First-principles data

Formula  Symmetry  System  Method  Remark  Cell volume per atom [Å³ per atom]  measured
TiSn3S7Se  R3m  -  PET-MAD-S 1.6 (machine-learned potential)  -  23.3  -
HfZrSnO6  P3m1, #156  -  PBEsol  -  10.8  -
Y8Pd  P-62m, #189  -2.4% biaxial strain in the (0001) plane  MACE-MPA-0 (machine-learned potential)  -  29.4  -
Nb4Al2CN  P-31m, #162  -  PET-OMat-S (machine-learned potential)  -  14.7  -
K4CdAs2  R-3m  -  PET-OMAD-S+D3(BJ) (machine-learned potential)  -  34.9  volume 38.42 Å³/atom (diffraction)
AlV3C2N2  P-6m2, #187  -  PET-OMat-S (machine-learned potential)  -  9.0  -
RuRhNiCo  Cmm2  -  HSE06  doubtful: the cell isn't fully relaxed  13.3  -
NaCa2Ga4  Immm  -2.25% biaxial strain in the (100) plane  r²SCAN  -  24.0  -
Zn6SSe2Te3  Pmm2, #25  -  PBEsol  -  24.5  -
MgTiAg4  Cmmm, #65  +0.75% uniaxial strain along [100]  MACE-MPA-0 (machine-learned potential)  -  18.0  -
HgGaBr4  P-1, #2  +1.5% biaxial strain in the (001) plane  HSE06+D3  -  34.6  -
AuAgCl6  P312, #149  at 1.5 GPa  PBEsol  -  21.8  -